C1 Sb1 Zr2 (space group R$\bar{3}$m) by DFT (PBEsol) → compression modulus 139 GPa
Mo1 O8 V2 (space group Cmm2), uniaxial strain ε = -0.75% along [010] by MACE-MPA-0 (machine-learned potential) → mean atomic volume 14 Å³/atom; vs expt.: unstrained Mo1 O8 V2 (Cmm2): volume 13.18 Å³/atom (diffraction)
BaPbBO3Br (space group P3) by GLLB-SC → calculated E$_g$ (direct) 6.980 eV
Heusler YCu$_2$In by AM05 → density of states within about 0.2 eV of the Fermi energy 0.346 states/eV per atom, average band velocity magnitude at E$_F$ 6.562 10⁵ m/s